First-principles data

Q: What does PBE give for CsTmNiTe3 [Cmcm]?
A: The mean atomic volume is 34.6 A^3/atom.

Task: estimate the PBEsol result for ordered Mg<sub>0.5</sub>Cd<sub>0.5</sub>S [R3m] (ε<sub>biax</sub> = +2% in the (0001) plane, all other strains zero).
Answer: CBM effective mass 0.18 m_e

Q: What does PBEsol give for W<sub>5</sub>Ge<sub>3</sub> [P6<sub>3</sub>/mcm] ((10-10)-plane biaxial strain: +0.5%)?
A: The lattice constant c is 5.170 angstrom, the calculated density is 15.55 g/cm3, the average nearest-neighbour interatomic distance is 2.552 angstrom, the d<sub>min</sub>(W–first shell) is 2.536 angstrom, the largest W–ligand distance in the first coordination shell is 3.228 angstrom and the relative change in the (10-10) interplanar spacing is -0.489 %.

Task: estimate the SevenNet-l3i5 (machine-learned potential) result for SnSi<sub>5</sub> [Cmc2<sub>1</sub>].
Answer: bulk modulus K 62 GPa

Q: What does r2SCAN give for BaMnCoAs2 [I-4m2]?
A: The calculated E<sub>g</sub> is 0.00 eV.

Task: estimate the LDA result for ordered Hg<sub>0.5</sub>Zn<sub>0.5</sub>S [P3m1] ((0001)-plane biaxial strain: -1.2%).
Answer: elastic strain energy 2.025 meV per atom and mean in-plane stress σ<sub>∥</sub> (positive = tensile) -1.246 GPa

Q: What does PET-OMat-S (machine-learned potential) give for CdSn<sub>2</sub>Se<sub>2</sub>Te [C2/c] (C2 site ordering, fraction of unlike pairs = 56%)?
A: The mean atomic volume is 28.6 A^3/atom.

Task: estimate the PBEsol result for a sheet of Au<sub>2</sub>AlGaSe<sub>2</sub>Te<sub>2</sub> (remark: doubtful).
Answer: electron affinity (EA) 5.18 eV

Task: estimate the PBE result for Ti<sub>4</sub>CN<sub>3</sub> [P4/mmm] (under uniaxial strain of -1% in the [001] direction).
Answer: mean atomic volume 9.7 A^3/atom

Task: estimate the PBE result for Ga<sub>5</sub>P<sub>2</sub>Bi<sub>3</sub> [Imm2].
Answer: E<sub>form</sub> -0.09 eV atom⁻¹

Task: estimate the PBE+D3(BJ) result for FeTaP<sub>2</sub>Cl<sub>2</sub> [P-6m2].
Answer: D(E) averaged from about 0.2 eV below to about 0.2 eV above E<sub>F</sub> 0.445 states/eV per atom, spin polarization ratio near the Fermi energy 15.11 % and highest spin magnetic moment among all atomic sites 0.662 μ_B

Task: estimate the EAM (force field) result for TiW [Pm-3m] ((001)-plane biaxial strain: +1%) (remark: without LO-TO splitting).
Answer: maximum zone-center phonon frequency (no LO-TO splitting) 249 1/cm

Task: estimate the PBE+D3(BJ) result for ordered InSe<sub>0.5</sub>S<sub>0.5</sub> [P-6m2] (under 1.5 GPa pressure).
Answer: mean atomic volume 26.6 A^3/atom

Task: estimate the PBE result for a sheet of HfTaSe<sub>4</sub>.
Answer: frequency of the lowest Γ-point optical mode (negative values denote imaginary frequencies) 63.11 1/cm

Q: What does PBE give for ScInAl<sub>2</sub>O<sub>6</sub> [R3] ((11-20)-plane biaxial strain: -1%)?
A: The calculated E<sub>g</sub>^dir is 3.594 eV.

Task: estimate the PBEsol result for Ca<sub>2</sub>FeSbO<sub>6</sub> [P2<sub>1</sub>/m] (remark: not the ground state).
Answer: D(E) averaged from about 0.4 eV below to about 0.4 eV above E<sub>F</sub> 0.165 states/eV per atom, spin polarization ratio near the Fermi energy -41.52 % and highest spin magnetic moment among all atomic sites 3.688 μ_B

Measurements on NiO (R-3m) find an ordered moment of 1.8 μB (NaCl type, rhombohedrally distorted, for Ni), a Poisson's ratio of 0.28 (single crystal, 298 K, Voigt-Reuss-Hill average of measured pseudocubic elastic constants), a longitudinal speed of sound of 6.58 km/s (trigonal, single crystal, 296 K, Hill average from single-crystal constants, ultrasonic pulse), a transverse speed of sound of 3.651 km/s (trigonal, single crystal, 296 K, Hill average from single-crystal constants, ultrasonic pulse) and a Debye temperature of 571.8 K (trigonal, single crystal, 300 K, from elastic constants, ultrasonic pulse).
Q: What does PBEsol give for NiO [R-3m]?
A: The c<sub>44</sub> is 104.5 GPa, the highest spin magnetic moment among all atomic sites is 1.263 μ_B, the Hill-averaged Poisson ratio is 0.345, the polycrystalline P-wave velocity is 6.787 km/s, the transverse elastic wave velocity in the polycrystal is 3.301 km/s and the θ<sub>D</sub> from elastic constants is 536.0 K.

Q: What does PBEsol give for Co<sub>3</sub>PdMn<sub>2</sub> [P3m1]?
A: The E<sub>form</sub> is 0.11 eV atom⁻¹.

Task: estimate the WC result for PtCoB<sub>2</sub> [Pmn2<sub>1</sub>] (lattice fixed to that of FeCoB<sub>2</sub>).
Answer: D(E) averaged from about 0.2 eV below to about 0.2 eV above E<sub>F</sub> 0.533 states/eV per atom

Task: estimate the PBEsol result for AgCo<sub>2</sub>AlO<sub>4</sub> [C2/m].
Answer: D(E) averaged from about 0.2 eV below to about 0.2 eV above E<sub>F</sub> 0.332 states/eV per atom

Q: What does PBE+D3(BJ) give for TiMoSe<sub>4</sub> [P-6m2]?
A: The calculated density is 6.268 g/cm3, the average nearest-neighbour interatomic distance is 2.540 angstrom, the cell parameter a is 3.356 angstrom, the lattice constant c is 12.49 angstrom and the mean distance d<sub>avg</sub> of the 6 nearest atoms from the Ti site is 2.537 angstrom.

Task: estimate the PBEsol result for K2NiF4-type Sr<sub>2</sub>MoO<sub>4</sub> (under uniaxial strain of -2.4% in the [100] direction).
Answer: mean atomic volume 13.6 A^3/atom

Task: estimate the PBE result for AlN (aluminum nitride) [F-43m] (lattice fixed to that of GaN).
Answer: average nearest-neighbour interatomic distance 1.970 angstrom and mean distance d<sub>avg</sub> of the 4 nearest atoms from the Al site 1.970 angstrom

Task: estimate the PBEsol result for Mg<sub>4</sub>CePtAg<sub>2</sub> [R-3m] (under uniaxial strain of -1.5% in the [11-20] direction).
Answer: spin polarization ratio near the Fermi energy 62.99 %, highest spin magnetic moment among all atomic sites 0.788 μ_B, elastic strain energy 0.882 meV per atom and stress along the uniaxial loading direction (positive for tension) -0.800 GPa

Experiment gives LaScO3 (Pnma) at ambient pressure a band gap of 6.0 eV (onset of optical conductivity).
Q: What does HSE06 give for LaScO<sub>3</sub> (lanthanum scandate) [P3m1] (under 4 GPa pressure)?
A: The calculated E<sub>g</sub>^dir is 5.484 eV.

In the lab, unstrained Rh (Fm-3m) shows a volume of 13.75 Å³/atom (diffraction).
Task: estimate the r2SCAN result for hcp rhodium (under uniaxial strain of +0.5% in the [0001] direction).
Answer: mean atomic volume 13.8 A^3/atom

Task: estimate the PBE+D4 result for GaAlAsSb [R3m] ((0001)-plane biaxial strain: +0.8%).
Answer: elastic strain energy 1.292 meV per atom and mean in-plane stress σ<sub>∥</sub> (positive = tensile) 0.980 GPa

Q: What does r2SCAN give for YSc2N3 [P21/m]?
A: The mean atomic volume is 12.5 A^3/atom.

Task: estimate the PBE result for InGaAl8As10 [Cm, No. 8] ((100)-plane biaxial strain: +2%).
Answer: cell parameter a 21.05 angstrom, b-axis length 4.176 angstrom, lattice constant c 11.77 angstrom, calculated density 3.845 g/cm3, average nearest-neighbour interatomic distance 2.499 angstrom and d<sub>min</sub>(As–first shell) 2.468 angstrom

Q: What does LDA give for 2H-tungsten diselenide?
A: The frequency of the lowest Γ-point optical mode (negative values denote imaginary frequencies) is 28.36 1/cm.

Task: estimate the MACE-MPA-0 (machine-learned potential) result for Li<sub>2</sub>TaVN<sub>4</sub> [C2/m].
Answer: G<sub>VRH</sub> 80.10 GPa, Young's modulus (Voigt–Reuss–Hill average) 199.8 GPa, Hill-averaged Poisson ratio 0.247, polycrystalline P-wave velocity 6.122 km/s, transverse elastic wave velocity in the polycrystal 3.550 km/s and θ<sub>D</sub> from elastic constants 547.0 K

Task: estimate the PET-OMat-S (machine-learned potential) result for PdPtSi2 [P21/m].
Answer: mean atomic volume 15.2 A^3/atom